Calculated properties

With DD-r2SCANH with spin-orbit coupling, we obtain for rubidium gold arsenide (Rb2AuAs) (Cmcm) a computed band gap of 1.89 eV.
With r2SCAN, of the electrons alone, at long wavelengths, we obtain for LiAuS2 (C2/m) a birefringence of 1.994.
Calculations on Mg4Ag3Bi (P4/mmm) with DFT (r2SCAN) yield a net moment of 0.00 μB/atom.
Calculations on alpha-B2O3 (P3121) with r2SCAN, at 300 K with vibrations yield a volume at 300 K with vibrations by r2SCAN of 9.32 Å³ per atom. In the lab, it shows a volume of 9.05 Å³/atom (diffraction).
With DFT (r2SCAN), we obtain for Ba2PI (R-3m) a computed band gap of 1.56 eV.
With DFT (r2SCAN), we obtain for tantalum monoboride (I4_1/amd) a computed band gap of 0.00 eV. When TaB (Cmcm) is measured, the band gap is 0 eV (a metal, no gap).
With DFT (r2SCAN), we obtain for UTc2Si (Fm-3m) a net moment of 0.00 μB/atom.
Calculations on lithium iron indium oxide (Li2FeInO4) (Amm2) with DFT (r2SCAN) yield a largest atomic moment of 3.65 μB, a magnetisation of 0.00 T and a lead of parallel spins over the best other order of -168 meV per magnetic atom.
Calculations on uranium scandium boride (UScB4) (P6/mmm) with DFT (r2SCAN) yield a net moment of 0.21 μB/atom.
Calculations on cesium indium chloride (CsInCl4) (P4_2/nmc) with hybrid DFT (HSE06) yield a computed least direct gap of 5.10 eV.
With DFT (r2SCAN), we obtain for calcium gallium aluminum silicide (CaGaAlSi2) (P3m1) a net moment of 0.00 μB/atom.
Calculations on GaSiS (R-3m) with r2SCAN+rVV10 yield an energy above competing phases of 28 meV/atom.
With DFT (r2SCAN), we obtain for intermetallic FeIr8 (I4/mmm) a computed band gap of 0.00 eV.
Calculations on intermetallic K2Ba2Pt (R-3m) (wavelength: 633, thickness: 10) with DFT (r2SCAN) yield a least plasma energy over polarisations of 2.71 eV, a width of the clear window above the lowest plasmon of 0.00 eV, a reflectance at 633 nm of 50 %, a plasmonic quality −ε1/ε2 at 633 nm of 0.75, a lightness L* of 72 and a redness a* of -4.
Calculations on CoMg6Ge2H6 (P-3m1) with DFT (r2SCAN) yield an energy of formation of -0.29 eV/atom.
Calculations on ZnBeSe4C4N4 (P-4) with DFT (r2SCAN) yield a density of 2.45 g/cm³, an energy above competing phases of 300 meV/atom and a cohesive energy of 4.63 eV/atom.